First-principles data

BCo4Gd in P6/mmm, No. 191 was studied in PBE+U, where its lattice parameter a equals 5.043 Å and its unit-cell parameter c equals 6.824 Å. In experiments on it, a = 5.059 Å (CeCo4B type, 298 K). Within PET-OMAD-S (machine-learned potential), GaO3Sc in Cm, No. 8 (shear strain of +3.6% between the [001] and [010] directions) is found to have an E_strain of 2.779 meV atom⁻¹ and a τ_shear of 2.186 GPa. Within r²SCAN+rVV10, CoNiPt2Si4 in Pm, No. 6 (remark: doubtful: it includes the strain energy of another functional's geometry) is found to have an enthalpy of formation of -0.61 eV per atom. WMoS4 in P-6m2 (at 0.5 GPa) was studied in SevenNet-0+D3(BJ) (machine-learned potential), where its frequency of the lowest Γ-point optical mode (negative values denote imaginary frequencies) equals 29.95 cm⁻¹. Within GGA-PBEsol, ordered Cd0.5Zn0.5Te in R3m, No. 160 is found to have an average volume per atom of 31.0 Å3/atom. Within GGA-PBE, w-boron nitride (-0.75% isotropic strain within the (0001) plane) is found to have an average volume per atom of 5.9 Å3/atom. In the lab, unstrained BN (F-43m) shows a volume of 5.91 Å³/atom (diffraction). Within HSE06@PBE, AsIMg2 in R3m, No. 160 (2 GPa) is found to have a computed direct gap E_g,dir of 1.597 eV. MnS (manganese sulfide) in R-3m, No. 166 (uniaxial strain ∥ [0001]: -0.8%) was studied in revPBE+U, where its net magnetic moment μ equals 0.00 Bohr magnetons per atom. Within GGA-PBE, Ir5Sn7 in I4mm (+3% uniaxial strain along [001]) (remark: doubtful) is found to have a N(E) within ~0.4 eV of E_F of 0.372 states/eV per atom. tetragonal Ruddlesden-Popper Sr3Hf2O7 in I4/mmm was studied in MACE-MPA-0 (machine-learned potential), where its enthalpy of formation equals -3.42 eV per atom. AlGaIn2O6 in P-6m2, No. 187 ((0001) biaxial strain, ε_∥ = -4.5%, ε_⊥ = 0) was studied in MACE-MPA-0 (machine-learned potential), where its E_strain equals 65.89 meV atom⁻¹ and its average in-plane stress (tensile positive) equals -22.68 GPa. Within PW91, LaLi3Mn2 in P6/mmm, No. 191 (uniaxial strain ∥ [1-100]: +1.2%) is found to have a computed energy gap of 0.00 eV. Fe3Ni3Si2 in Pmmm (-1% biaxial strain in the (100) plane) was studied in GGA-PBE, where its lattice parameter a equals 3.496 Å, its length of lattice vector b equals 3.603 Å, its unit-cell parameter c equals 7.042 Å, its density ρ equals 7.485 g/cm3, its mean nearest-neighbor separation equals 2.472 Å and its shortest bond length from Fe to its first coordination sphere equals 2.461 Å. 2H-zinc selenide was studied in PET-MAD-S 1.6+D3(BJ) (machine-learned potential), where its average volume per atom equals 22.4 Å3/atom. When it is measured, the volume is 22.39 Å³/atom (diffraction). Within SevenNet-0 (machine-learned potential), CrN2Ta in P-6, No. 174 (remark: without LO-TO splitting) is found to have a top zone-centre optical mode of 554 cm⁻¹. Sb in Pm-3m was studied in PET-OMat-S (machine-learned potential), where its average volume per atom equals 29.6 Å3/atom. In experiments on it, the volume is 31.55 Å³/atom (diffraction). Within GGA-PBEsol, L12 In3Y (remark: doubtful) is found to have an average v_F of 6.423 10⁵ m/s. ordered Si0.625Ge0.375 in P-43m, No. 215 (1 GPa) was studied in r²SCAN, where its average volume per atom equals 20.8 Å3/atom. Within GGA-PBEsol, MnRuSn4 in I422, No. 97 is found to have an enthalpy of formation of -0.13 eV per atom. Within r²SCAN+D3(BJ), an ultrathin sheet of Bi2Te3 (bismuth telluride) is found to have a CBM depth below vacuum of 4.32 eV. Mg2Bi in P-6m2 was studied in SevenNet-l3i5 (machine-learned potential) (remark: doubtful: it relaxed to a cell whose proportions differ from the given one's by over 8%), where its ΔE relative to P6/mmm equals -52.32 meV atom⁻¹. HfNbO4 in P-4m2, No. 115 was studied in revPBE, where its N(E) within ~0.2 eV of E_F equals 0.646 states/eV per atom. As6BIn3Y2 in Cm, No. 8 was studied in GGA-PBE, where its average volume per atom equals 26.8 Å3/atom. thortveitite-type Mg2As2O7 in C2/m (+0.8% uniaxial strain along [100]) was studied in GGA-PBEsol, where its maximum distance from Mg to its first-shell neighbors equals 2.182 Å and its mean lateral strain ε_lat equals -0.243 %. Al2GeO6Zn in P-6m2, No. 187 (1.5 GPa) was studied in r²SCAN+D3(BJ), where its lattice parameter a equals 3.117 Å, its unit-cell parameter c equals 12.04 Å, its density ρ equals 4.722 g/cm3, its mean nearest-neighbor separation equals 1.840 Å, its shortest bond length from O to its first coordination sphere equals 1.799 Å and its maximum distance from O to its first-shell neighbors equals 1.895 Å. AlAs3Ga3Sb in P3m1, No. 156 (-2.4% isotropic strain within the (10-10) plane) was studied in GGA-PBEsol, where its E_strain equals 11.64 meV atom⁻¹ and its average in-plane stress (tensile positive) equals -3.285 GPa. Within GGA-PBE, O10Ta3V in Amm2, No. 38 (+2.25% isotropic strain within the (100) plane) is found to have an average volume per atom of 17.5 Å3/atom. Within GGA-PBEsol, CSi3Sn6 in Cm, No. 8 is found to have a N(E) within ~0.2 eV of E_F of 0.204 states/eV per atom. InN4ScY2 in C2/m, No. 12 (uniaxial strain ∥ [001]: -1.2%) was studied in DFT-LDA, where its average volume per atom equals 12.7 Å3/atom. ordered Sn0.2Si0.8C in R3m, No. 160 (12 GPa) was studied in GFN1-xTB (tight binding), where its frequency of the lowest Γ-point optical mode (negative values denote imaginary frequencies) equals 84.97 cm⁻¹. Within GGA-PBEsol, ordered Hf0.25Ti0.75O2 in C222, No. 21 (+3% isotropic strain within the (100) plane) is found to have an average volume per atom of 12.3 Å3/atom. Within r²SCAN, FeAl in Pm-3m (at 7.5 GPa) is found to have a N(E) within ~0.2 eV of E_F of 0.964 states/eV per atom, an average v_F of 3.435 10⁵ m/s, a spin polarization around the Fermi energy of -81.01 % and a largest on-site spin moment of 0.793 Bohr magnetons. Measurements on FeAl (Pm-3m) at ambient pressure find an ordered moment of 0 μB (for Fe).